| Crystal | Space group | Method | Remark | Result | observed |
|---|---|---|---|---|---|
| 9R-BaSiO3 | - | r²SCAN | - | bulk modulus 149 GPa | - |
| intermetallic ScZrNiCu | Amm2 | r²SCAN | - | states at the Fermi level 0.73 per eV per atom | - |
| MgSnAsP | Cc | r2SCAN+rVV10 shifted to the HSE06 gap | - | refractive index at long wavelengths 2.97; electronic permittivity 8.80; refractive index at 589 nm 3.52; birefringence at long wavelengths 0.040; birefringence at 589 nm 0.068; onset of direct absorption at 1 per μm 1.82 eV | - |
| LaAu3In4 | P4/mmm | r²SCAN | - | states at Fermi level with spin-orbit coupling 0.41 per eV per atom | - |
| Eu2ClF3 | P-4m2 | r²SCAN | - | magnetisation 1.42 T | - |
| ZnTeO3 | Pbca | r2SCAN with spin–orbit coupling | - | valence spin splitting 0.00 meV; valence spin splitting coefficient α 0.00 eV Å; conduction spin splitting 0.00 meV; conduction spin splitting coefficient α 0.00 eV Å | - |
| intermetallic SrCu2Ga | P63/mmc | r²SCAN | - | volume 20.7 Å³/atom | SrCu2Ga (R-3m): volume = 20.96 Å³/atom (diffraction) |
| bismuth technetium oxide (Bi6TcO12) | P-1 | HSE | - | sizes of the largest moments within atomic spheres (Tc) 0.52 μB | - |
| intermetallic AgAuIn | I4mm | r²SCAN | metallic, and in good metals electrons carry most of the heat | bulk over shear modulus 6.24; longitudinal sound speed 3.00 km/s; transverse sound speed 1.09 km/s; mean sound speed 1.24 km/s; Debye temperature 138 K; minimum lattice thermal conductivity 0.40 W/(m K) | - |
| barium copper rhodium oxide (Ba2Cu2RhO6) | R-3m | r²SCAN | - | volume 14.2 Å³/atom | - |
| Sc3PbC | Pm-3m | r²SCAN | - | plasma frequency 2.93 eV; rms Fermi velocity 3.48 ×10⁵ m/s; resistivity times mean free path 20.1 ×10⁻¹⁶ Ω m² | - |
| lithium calcium bismuth antimonide (Li3Ca3Bi2Sb) | P-62m | r2SCAN+rVV10 | - | energy above hull 11 meV/atom; cohesive energy 3.16 eV/atom; density 4.88 g/cm³; formation energy with spin-orbit coupling -0.989 eV/atom | - |
| Hf(SeO3)2 | P21/c | r²SCAN | - | gap slope with pressure -88.8 meV/GPa; computed gap slope with log volume 2.74 eV; computed least direct gap slope with log volume 2.74 eV; hydrostatic bulk modulus 30.8 GPa | - |
| silver copper zirconium telluride (AgCuZrTe3) | C2/m | r2SCAN+rVV10 | - | bulk modulus 43 GPa | - |
| intermetallic Ni2RhZn | I4/mmm | r²SCAN | - | resistivity times mean free path along worst axis 12.3 ×10⁻¹⁶ Ω m²; spin polarisation of current 32 % | - |
| potassium sodium protactinium bromide (K2NaPaBr8) | P2/m | r2SCAN+rVV10 shifted to the HSE06 gap | - | computed onset above band gap 0.27 eV; onset of direct absorption at 10 per μm 3.87 eV; direct absorption at 589 nm 0.00 per μm; efficiency of an ideal solar cell 0.5 μm thick by direct absorption 9.1 % | - |